Computed values

We ran DFT-PBEsol on In3MgBa2 [Cm] (+0.75% biaxial strain in the (001) plane) and found that its volume is 31.9 Å³ per atom. When Al4Ga2NiY [P4/mmm] is calculated with MACE-MPA-0 (machine-learned potential), the volume is 17.5 Å³ per atom. We ran r²SCAN+rVV10 on ordered SnSSe0.5Te0.5 [P3m1] and found that its volume is 26.1 Å³ per atom. We ran HISS on PbGeAs2 [I-42d] and found that its volume is 26.2 Å³ per atom. We ran rVV10 on W3HfSe7Te [P3m1] and found that its volume is 23.0 Å³ per atom. We ran HISS on MoCs2Br5 [P4/mmm] (remark: not the ground state) and found that its volume is 40.1 Å³ per atom. We ran DFT-HSE06 on In3AlAs3Bi [R3m] and found that its volume is 29.3 Å³ per atom. We ran DFT-r2SCAN on MgSe2 [Pnnm] and found that its volume is 23.1 Å³ per atom. We ran optB88-vdW on Sn2Pb3Se4Te [R3m] and found that its volume is 30.0 Å³ per atom. We ran MACE-MPA-0 (machine-learned potential) on HfHgLaP3 [P2_1/m] and found that its volume is 21.6 Å³ per atom. We ran HISS on Mg3LiGe8 [R-3m] and found that its volume is 20.3 Å³ per atom. When HfSn2PtS8 [C2/m] (-3% biaxial strain in the (100) plane) is calculated with BEEF-vdW, the volume is 22.6 Å³ per atom. When NiPtHf2Ge2 [P-4m2] is calculated with BLYP, the volume is 19.1 Å³ per atom. When ordered Sn0.5Si0.5O2 [Cmmm] is calculated with DFT (LDA), the volume is 9.7 Å³ per atom. We ran GFN1-xTB (tight binding) on SiSn [Cm] and found that its volume is 26.8 Å³ per atom. We ran DFT-r2SCAN on Al2BiLaO6 [I4mm] and found that its volume is 11.0 Å³ per atom. When CaLaPdZn [Amm2] is calculated with MACE-MPA-0 (machine-learned potential), the volume is 25.9 Å³ per atom. We ran SOGGA11 on Heusler SnRu2Ti and found that its volume is 15.8 Å³ per atom. When ordered Mg0.5Zn0.5GeO3 [R3] is calculated with rigid-ion Morse (force field), the volume is 9.8 Å³ per atom. When NbAgO3 [P4mm] is calculated with DFT-r2SCAN, the volume is 12.5 Å³ per atom. When NbAgO3 (Pbcm) is measured, the volume is 12.15 Å³/atom (292 K, diffraction). When Zn2ScGa3O8 [R-3m] is calculated with PBEsol+U, the volume is 10.5 Å³ per atom. We ran r²SCAN-L on TaZnAg [P4/nmm] and found that its volume is 16.7 Å³ per atom. When Ti3N [R-3c] is calculated with DFT-r2SCAN, the volume is 13.8 Å³ per atom. When Cd4STe3 [P3m1] is calculated with Hartree-Fock, the volume is 35.6 Å³ per atom. When Ag2CdGeTe2Se2 [C2] is calculated with DFT (LDA), the volume is 28.0 Å³ per atom. When ordered In0.8Ga0.2P0.6Sb0.4 [R3m] (-0.8% biaxial strain in the (11-20) plane) is calculated with DFT-PBEsol, the volume is 27.6 Å³ per atom. When Cs3K2AgSb2 [R-3m] (-4.5% biaxial strain in the (0001) plane) is calculated with DFT (LDA), the volume is 35.0 Å³ per atom. We ran DFT-r2SCAN on CaLiCl3 [R3c] and found that its volume is 23.4 Å³ per atom. We ran DFT-r2SCAN on Ba2PtSe [R-3m] and found that its volume is 34.7 Å³ per atom. When rock-salt MgTe is calculated with DFT-r2SCAN, the volume is 26.3 Å³ per atom. As measured, MgTe (P63mc) has a volume of 33.00 Å³/atom (diffraction). When Zn2In [I4/mmm] is calculated with DFT-PBEsol, the volume is 17.9 Å³ per atom. We ran DFT-r2SCAN on TiZrC [Pmmn] and found that its volume is 15.3 Å³ per atom.